[r²SCAN] Na7GdBe8GaO4(AsO4)7(011) slab (C2): surface energy = 0.77 J/m2
[r²SCAN] SrAs2O6 (P6_3/mcm): density = 4.94 g/cm³, energy above competing phases = -94 meV/atom, cohesive energy = 4.67 eV/atom
[r2SCAN+rVV10] Sr4As2S (I-42d): density = 4.38 g/cm³, energy above competing phases = -1 meV/atom, cohesive energy = 4.11 eV/atom
[r2SCAN+U] Mg8ZnMo15O32 (Cm): calculated band gap = 1.05 eV
[r2SCAN+rVV10] NaAgNi2V2O8 (P2_1/m): shear modulus = 44 GPa, Young's modulus = 119 GPa
[mBJ] Pb2CdS3 (P3m1): calculated excess of the least direct gap over the band gap in mBJ = 0.19 eV
[r²SCAN] ordered Zr2.5Ti0.5N2 (Cm), interstitial H: binding energy of one added H atom = 0.58 eV, volume that one added H atom takes up = 0.1 Å³, change of the cell's net moment with one H atom added = 0.00 μB
[r²SCAN] LaScHf2N4 (R-3m): magnetic moment = 0.00 μB/atom
[r²SCAN] Cu3AuAl4O8 (R-3m): calculated band gap = 2.01 eV
[r²SCAN] Ti2Si (P6_3/mmc) (remark: the magnetic order is undecided): magnetic moment = 0.00 μB/atom
[an estimate of Ce³⁺'s light (PBEsol ΔSCF and a learned potential's force constants, scaled to measurement)] LiCa4B3N6 (Im-3m): estimated energy of Ce³⁺'s 5d-4f emission = 2.36 eV
[r²SCAN] Cu3Ga2Al9O18 (P-1) (remark: or more): hole mass in the heaviest direction = 50 mₑ
[r²SCAN] PbSi31 (I-43m): density = 2.71 g/cm³, energy above competing phases = 40 meV/atom, cohesive energy = 4.57 eV/atom
[r2SCAN with the RPA's correction] TaPt5Zn (P4/mmm): mean energy of a set of vacancies with the RPA's correction = 1.73 eV
[r2SCAN+rVV10] Pt3CuAg5 (Imm2): density = 13.99 g/cm³, cohesive energy = 4.26 eV/atom, states at Fermi level = 0.294 per eV per atom
[HSE06] Na2Sr4(O2)5 (C2/c): calculated least direct gap = 4.70 eV, calculated band gap with spin-orbit coupling = 4.69 eV
[HSE06] ordered In1.5Ga0.5Ge5N8 (P1): calculated band gap = 2.17 eV
[r²SCAN] Pt4Ag3Au5 (P-3m1): formation energy = -0.03 eV/atom
[rev-vdW-DF2] AcHfPS2 (Pnma): density = 7.02 g/cm³, energy above competing phases = 144 meV/atom
[the study of adsorption in HSE06+D4 (starting from r2SCAN+rVV10's structures)] Zn2Mo3O8(10-10) slab (P6_3mc), slab: large: adsorption energy of CO by HSE06+D4 = -0.61 eV
[r²SCAN] MnRuIrSn (F-43m): formation energy = -0.29 eV/atom
[r²SCAN] MnCoOsAl (F-43m): formation energy = -0.33 eV/atom
[r²SCAN] Ti2Co (I4/mmm): magnetic moment = 0.19 μB/atom
[r²SCAN] L12 Pt3Sn(111) slab: surface energy = 1.37 J/m2
[r2SCAN+rVV10] ZnCN2 (I-42d): density = 3.41 g/cm³, energy above competing phases = -122 meV/atom, cohesive energy = 4.90 eV/atom
[r²SCAN] MgRhIr2O8 (Immm): bulk modulus = 224 GPa
[r²SCAN] CaCo7Si3 (I4/mmm): elongation of the equilibrium shape = 1, flatness of the equilibrium shape = 1.48, share of the equilibrium shape on its main form of face = 26 %, mean surface energy of the equilibrium shape = 1.81 J/m², formation energy of a 5 nm particle = -0.136 eV per atom, sphericity of the equilibrium shape = 0.93
[r²SCAN] Na3Bi2O6 (C2): density = 5.94 g/cm³, energy above competing phases = 43 meV/atom, cohesive energy = 3.63 eV/atom
[r2SCAN+rVV10] NaCa(BF4)(SO4) (I-4m2): formation energy = -2.78 eV/atom
[r2SCAN+D4] YTe3 (Cmcm): formation energy = -1.08 eV/atom
[r2SCAN+rVV10] Tl2CuVSe4 (P2/c): formation energy = -0.59 eV/atom
[HSE06] Ag5Hg2In5(SO4)12 (P2/m): calculated band gap with spin-orbit coupling = 3.15 eV, density = 4.34 g/cm³, energy above competing phases = 7 meV/atom